Simulation summary

Ag<sub>6</sub>PdF<sub>12</sub> [R-3] by r2SCAN (remark: without LO-TO splitting) => highest phonon wavenumber at q = 0 (without LO–TO splitting) 524 cm^-1
BeGeSb<sub>2</sub> [I-42d] by r²SCAN+rVV10 (remark: without LO-TO splitting) => highest phonon wavenumber at q = 0 (without LO–TO splitting) 505 cm^-1
Mg<sub>14</sub>CdZnO<sub>16</sub> [P4/mmm] by r2SCAN (remark: without LO-TO splitting) => highest phonon wavenumber at q = 0 (without LO–TO splitting) 650 cm^-1
Sr<sub>2</sub>CuRuO<sub>6</sub> [C2/m] by r2SCAN (remark: without LO-TO splitting) => highest phonon wavenumber at q = 0 (without LO–TO splitting) 667 cm^-1
MnCo<sub>2</sub>Ga<sub>3</sub> [P4/mmm] by r2SCAN (remark: without LO-TO splitting) => highest phonon wavenumber at q = 0 (without LO–TO splitting) 249 cm^-1
half-Heusler LiMgBi [F-43m] by r²SCAN+rVV10 (remark: without LO-TO splitting) => highest phonon wavenumber at q = 0 (without LO–TO splitting) 267 cm^-1
cesium uranyl chloride [C2/m] by r²SCAN+rVV10 (remark: without LO-TO splitting) => highest phonon wavenumber at q = 0 (without LO–TO splitting) 906 cm^-1 [experiment: highest zone-centre phonon = 922 cm⁻¹ (infrared spectroscopy)]
C4H14F5InN2 [Ibam] by r²SCAN+rVV10 (remark: without LO-TO splitting) => highest phonon wavenumber at q = 0 (without LO–TO splitting) 3490 cm^-1
LaMoO<sub>4</sub> [Cmcm] by r²SCAN+U (remark: without LO-TO splitting) => highest phonon wavenumber at q = 0 (without LO–TO splitting) 825 cm^-1
Ga2Al2As2O9 [Pbam] by r2SCAN (remark: without LO-TO splitting) => highest phonon wavenumber at q = 0 (without LO–TO splitting) 933 cm^-1
Ag<sub>3</sub>BiTe<sub>4</sub> [C2/m] by r²SCAN+rVV10 (remark: has imaginary modes; without LO-TO splitting) => highest phonon wavenumber at q = 0 (without LO–TO splitting) 160 cm^-1
Mg<sub>6</sub>VO<sub>8</sub> [Fm-3m] by r²SCAN+U (remark: has imaginary modes; without LO-TO splitting) => highest phonon wavenumber at q = 0 (without LO–TO splitting) 660 cm^-1
Ca<sub>2</sub>Ga<sub>2</sub>O<sub>2</sub>Se<sub>3</sub> [P-3m1] by r²SCAN+rVV10 (remark: without LO-TO splitting) => highest phonon wavenumber at q = 0 (without LO–TO splitting) 756 cm^-1
cubic CaSiO3 perovskite [Pm-3m] by r2SCAN (remark: without LO-TO splitting) => highest phonon wavenumber at q = 0 (without LO–TO splitting) 738 cm^-1
Sr<sub>2</sub>MgBi<sub>2</sub> [Cmc2<sub>1</sub>] by r²SCAN+rVV10 (remark: without LO-TO splitting) => highest phonon wavenumber at q = 0 (without LO–TO splitting) 238 cm^-1
Zn3CoAl8O16 [P-4m2] by r²SCAN+U (remark: without LO-TO splitting) => highest phonon wavenumber at q = 0 (without LO–TO splitting) 783 cm^-1
Er<sub>2</sub>MgSe<sub>4</sub> spinel by r²SCAN+rVV10 (remark: without LO-TO splitting) => highest phonon wavenumber at q = 0 (without LO–TO splitting) 263 cm^-1
LaNbO<sub>3</sub>(TeO<sub>3</sub>) [P-1] by r2SCAN (remark: without LO-TO splitting) => highest phonon wavenumber at q = 0 (without LO–TO splitting) 896 cm^-1
Al5O6(BO3) [Cmc21] by r2SCAN (remark: without LO-TO splitting) => highest phonon wavenumber at q = 0 (without LO–TO splitting) 1410 cm^-1
Ge<sub>3</sub>Se<sub>2</sub>S [C2/m] by r2SCAN (remark: has imaginary modes; without LO-TO splitting) => highest phonon wavenumber at q = 0 (without LO–TO splitting) 187 cm^-1
Mo3Se2S4 [P3m1] by r²SCAN+rVV10 (remark: without LO-TO splitting) => highest phonon wavenumber at q = 0 (without LO–TO splitting) 466 cm^-1
Sc<sub>3</sub>Ni<sub>4</sub>Si<sub>4</sub> [Immm] by r2SCAN (remark: without LO-TO splitting) => highest phonon wavenumber at q = 0 (without LO–TO splitting) 401 cm^-1
rubidium tetrafluoroberyllate [Pnma] by r2SCAN (remark: without LO-TO splitting) => highest phonon wavenumber at q = 0 (without LO–TO splitting) 858 cm^-1
aluminum sulfide [Cc] by r2SCAN (remark: without LO-TO splitting) => highest phonon wavenumber at q = 0 (without LO–TO splitting) 507 cm^-1